First-principles data

Formula	Space group	Case	experiment	Method	Result
Fe2As	P4/nmm	-	a = 3.628, c = 5.978 Å (295 K, powder X-ray diffraction)	r²SCAN	unit cell dimension a 3.804 Å; c 5.800 Å
Zn5S3Se2	No. 8	-	-	PBEsol	unit cell dimension a 6.695 Å; b-axis length 3.865 Å; c 15.98 Å
ScInN2	No. 166	-	-	PBE	unit cell dimension a 3.286 Å; c 15.77 Å; density 6.346 g/cm3; average nearest-neighbour interatomic distance 2.288 Å; minimum interatomic distance 2.268 Å
Ag5CuSn2	Pm	Au substituting for Ag (site 3 of 5), 5% Au	-	PBEsol	unit cell dimension a 5.037 Å; b-axis length 4.684 Å; c 5.935 Å; average bond length at the dopant site (12 nearest neighbors) 2.927 Å; per-atom volume change ΔV/V0 0.049 %
monoclinic Cr3Te4	-	-	a = 13.977, b = 3.93, c = 6.862 Å (synchrotron powder XRD, on the paper's own axes)	PBEsol	unit cell dimension a 13.69 Å; b-axis length 3.921 Å; c 6.836 Å; density 6.860 g/cm3; average nearest-neighbour interatomic distance 2.697 Å; cell angle beta (conventional cell) 118.4 deg
Ti2Pt2GeSi	No. 115	-	-	PBE	unit cell dimension a 4.198 Å; c 5.944 Å
ScGaN2	No. 166	Ca incorporated on the Sc sublattice, 25% Ca-doped	-	PBEsol	unit cell dimension a 3.137 Å; c 14.87 Å; average bond length at the dopant site (6 nearest neighbors) 2.291 Å; per-atom volume change ΔV/V0 2.903 %
HfZrTi2Si4	No. 2	In incorporated on the Si sublattice (next to 1 Hf, 2 Si, 4 Ti and 2 Zr), substituted fraction x = 1/16	-	r²SCAN	unit cell dimension a 5.173 Å; b-axis length 6.803 Å; c 7.470 Å; average bond length at the dopant site (9 nearest neighbors) 2.774 Å; per-atom volume change ΔV/V0 2.060 %
SiC (carborundum)	No. 8	Ga incorporated on the Si sublattice (site 5 of 5), substituted fraction x = 1/15	-	r²SCAN	unit cell dimension a 10.49 Å; b-axis length 3.045 Å; c 7.788 Å; average bond length at the dopant site (3 nearest neighbors) 2.001 Å; per-atom volume change ΔV/V0 1.452 %
ReVS3Te	No. 31	-	-	PBE+D3(BJ)	unit cell dimension a 3.182 Å; b-axis length 5.498 Å; c 12.49 Å; density 7.006 g/cm3; average nearest-neighbour interatomic distance 2.402 Å; mean spacing of neighbouring layers 6.244 Å
SiGe	No. 51	-	-	PBE	unit cell dimension a 3.974 Å; b-axis length 3.964 Å; c 11.22 Å
MgCdZn2O4	No. 6	-	-	PBE	unit cell dimension a 5.402 Å; b-axis length 3.360 Å; c 5.903 Å
BiSi2NbO8	No. 119	-	-	PBE	unit cell dimension a 6.882 Å; c 6.013 Å; density 5.668 g/cm3; average nearest-neighbour interatomic distance 1.749 Å; minimum interatomic distance 1.640 Å
PdNiZn2	No. 47	Fe incorporated on the Pd sublattice, substituted fraction x = 1/8	-	PBE	unit cell dimension a 2.823 Å; b-axis length 3.309 Å; c 5.650 Å; average bond length at the dopant site (12 nearest neighbors) 2.675 Å; per-atom volume change ΔV/V0 -0.629 %
TiPtS2Se2	No. 164	Fe incorporated on the Pt sublattice, substituted fraction x = 1/4	-	rev-vdW-DF2	unit cell dimension a 3.523 Å; c 10.85 Å; average bond length at the dopant site (6 nearest neighbors) 2.292 Å; per-atom volume change ΔV/V0 -2.948 %
W2B (tungsten hemiboride)	No. 140	-	a = 5.568 Å (tetragonal)	r²SCAN	unit cell dimension a 5.561 Å; c 4.759 Å